According to r²SCAN+D3, zinc-blende HgSe in F-43m, cubic has a longitudinal acoustic velocity (v_L) of 2.96 km/s, a transverse speed of sound of 1.28 km/s and a θ_Debye of 138 K. When HgSe (F-43m) is measured, the Debye temperature is 151 K.
According to B3LYP, Heusler Rh2MnSn has a μ_spin(Rh) of 0.51 μ_B and a μ_spin(Mn) of 4.18 μ_B.
According to HSE, Li2In2GeSe6 in Cc, monoclinic has an a-axis lattice constant of 12.875 Å, a b of 7.556 Å, a c of 12.794 Å and a β angle of 109.71 deg. Experimentally, it has a = 12.723, b = 7.453, c = 12.67 Å (single crystal, 296 K, single-crystal diffraction, on the paper's own axes).
At the r²SCAN level, orpiment (As2S3) in P21/c shows a calculated energy gap of 2.32 eV. When As2S3 (P21/c) is measured, the band gap is 2.5 eV (monoclinic).
According to G₀W₀@r²SCAN, Ca12Al14O33 in I-4 (on the r2SCAN structure) has a calculated direct band gap of 4.01 eV. Experimentally, Ca12Al14O33 (C12A7, I-43d) has a band gap of 7.0 eV.
At the revPBE level, CePt in Cmcm, orthorhombic shows an atomic volume of 24.2 Å^3/atom. Measurements on it find a volume of 23.78 Å³/atom (diffraction).
According to optB88-vdW, ilmenite-type CoTiO3 has an E_form of -2.35 eV atom⁻¹. Measurements on CoTiO3 (R-3) find a formation enthalpy of -291.5 kcal/mol (298 K).
According to DFT-LDA, olivine Cd2GeO4 has an atomic volume of 13.2 Å^3/atom. Measurements on it find a volume of 13.54 Å³/atom (diffraction).
According to HSE06+D3, EuSe2 in I4/mcm, tetragonal has a calculated direct band gap of 1.44 eV.
According to LAK, PbCrO4 in P21/c has a bulk elastic modulus of 51 GPa. Experiment gives it a bulk modulus of 57 GPa (powder, 295 K, X-ray diffraction in a diamond cell).
According to MACE-MPA-0 (a learned potential that was trained on PBE), at its own relaxed structure and not DFT's, Sb2O5 in C2/c, monoclinic has an E_form of -1.19 eV atom⁻¹. In experiments on Sb2O5 (C2/c), the formation enthalpy is -971.9 kJ/mol (298 K, Barin thermochemical tables).
At the RPBE level, tenorite (CuO) shows a μ_spin(Cu) of 0.14 μ_B. Experiment gives it an ordered moment of 0.65 μB (for Cu).